Calculated properties

Within DFT-PBEsol, GeHfCSn (#160) (at 2 GPa) is found to have a calculated bandgap energy of 0.00 eV.
10H-zinc sulphide (#186) (biaxial ε∥ = +1.6%, (10-10) plane) was studied in DFT-r2SCAN, where its calculated bandgap energy equals 2.62 eV. When unstrained ZnS (sphalerite, F-43m) is measured, the band gap is 3.7 eV (0 K).
CdZnTe2 (Cm) (+3% biaxial strain in the (001) plane) was studied in GLLB-SC, where its calculated bandgap energy equals 1.34 eV.
Within GFN1-xTB (tight binding), a 2D form of MoWSe4 is found to have a calculated bandgap energy of 1.64 eV.
Within HSEsol, chromium tribromide (#148) is found to have a calculated bandgap energy of 2.82 eV. As measured, CrBr3 (R-3) has an optical gap of 1.48 eV (1.6 K, photoluminescence).
Within DFT-PBE, GeSi4C5 (P3m1) is found to have a calculated bandgap energy of 1.67 eV.
bismuth scandate (#25) was studied in DFT-PBE, where its calculated bandgap energy equals 0.57 eV.
Within DFT-PBE, zinc-blende ZrC (F-43m) is found to have a calculated bandgap energy of 0.48 eV.